Calculated properties

rhombohedral graphite (C) [R-3m, no. 166], biaxial ε∥ = +1%, (0001) plane by r2SCAN+rVV10 -> volume 9 Å³ per atom [measured: unstrained C (R-3m): volume = 8.74 Å³/atom (diffraction)]
tetragonal NbNO [I4_1md, no. 109], +2% [110] uniaxial strain by GGA-PBEsol -> volume 13 Å³ per atom [measured: unstrained NbNO (P21/c): volume = 10.65 Å³/atom (diffraction)]
HfTaReZn [F-43m] by GGA-PBE -> volume 17 Å³ per atom
orthorhombic Ge2SiC [Pmm2, no. 25], P = 7.5 GPa by PET-OMat-S (machine-learned potential) -> volume 16 Å³ per atom
trigonal Pd6SiGe2 [P3, no. 143], biaxial ε∥ = +0.8%, (0001) plane by GGA-PBE -> volume 15 Å³ per atom
monoclinic NbTi3O8 [P2/m, no. 10], biaxial ε∥ = +0.5%, (010) plane by GFN1-xTB (tight binding) -> volume 10 Å³ per atom
InBNP [P3m1], at 5 GPa by PET-OMAD-S+D3(BJ) (machine-learned potential) -> volume 13 Å³ per atom
orthorhombic ScB2N3 [Cmc2_1, no. 36] by GGA-PBEsol -> volume 8 Å³ per atom
In2Al8P5Sb5 [Cm] by PET-OMAD-S (machine-learned potential) -> volume 25 Å³ per atom
orthorhombic NaAs [P2_12_12_1, no. 19] by PET-OMat-S (machine-learned potential) -> volume 25 Å³ per atom
TaNbN2 [P-6], -3% uniaxial strain along [0001] by GGA-PBE -> volume 11 Å³ per atom
cubic PtPdSi [F-43m, no. 216], -3% [001] uniaxial strain by PET-MAD-S 1.6 (machine-learned potential) -> volume 15 Å³ per atom
orthorhombic PVO4 [Cmcm, no. 63] by r2SCAN meta-GGA -> volume 11 Å³ per atom [measured: volume = 10.65 Å³/atom (diffraction)]
orthorhombic LaPb2TaO6 [Pmm2, no. 25] by GGA-PBEsol -> volume 17 Å³ per atom
BeZnO2 [Pmn21], -2% biaxial strain in the (001) plane by SevenNet-l3i5 (machine-learned potential) -> volume 9 Å³ per atom
Ge7Si [Cmm2] by r2SCAN meta-GGA -> volume 22 Å³ per atom
orthorhombic WMn [Cmmm, no. 65] by vdW-DF-cx -> volume 13 Å³ per atom
BaTaInSi2 [Cmmm] by GGA-PBE -> volume 24 Å³ per atom
tetragonal Mg2HfNbO6 [P4/mmm, no. 123] by SevenNet-0 (machine-learned potential) -> volume 13 Å³ per atom
tetragonal CaHg2Sb2 [I4/mmm, no. 139], P = 2 GPa by GGA-PBEsol (remark: doubtful) -> volume 26 Å³ per atom
monoclinic PtNi3GeSi3 [Pm, no. 6], biaxial ε∥ = +0.8%, (001) plane by GGA-PBE -> volume 14 Å³ per atom
bct Sn [I4/mmm, no. 139] by GGA-PBE -> volume 28 Å³ per atom [measured: volume = 29.51 Å³/atom (diffraction)]
monoclinic Zn3S2Se [Cc, no. 9] by PET-OMat-S (machine-learned potential) -> volume 21 Å³ per atom
rhombohedral AgLi7O4 [R-3m, no. 166] by GGA-PBE -> volume 13 Å³ per atom
trigonal CSiO4 [P321, no. 150] by r2SCAN meta-GGA -> volume 11 Å³ per atom
orthorhombic La2CdPb [Amm2, no. 38] by PET-OMat-S (machine-learned potential) -> volume 33 Å³ per atom
hexagonal PBr3 [P6_3, no. 173], biaxial ε∥ = -1%, (0001) plane by rev-vdW-DF2 -> volume 32 Å³ per atom
rhombohedral MgCdSn2O6 [R3, no. 146], biaxial ε∥ = +0.75%, (10-10) plane by SevenNet-0 (machine-learned potential) -> volume 13 Å³ per atom
tetragonal Ni3Cu [I4/mmm, no. 139], +3% [110] uniaxial strain by MEAM (force field) -> volume 11 Å³ per atom
tetragonal PbTiO3, biaxial ε∥ = +0.75%, (100) plane by WC -> volume 13 Å³ per atom [measured: unstrained PbTiO3 (P4mm): volume = 12.62 Å³/atom (298 K, diffraction)]
orthorhombic ordered Cu2Sb0.25As0.75 [Amm2, no. 38], biaxial ε∥ = -1%, (010) plane by PET-OMAD-S (machine-learned potential) -> volume 14 Å³ per atom
tetragonal SnSi2 [I-4m2, no. 119], biaxial ε∥ = -0.75%, (001) plane by GGA-PBEsol -> volume 24 Å³ per atom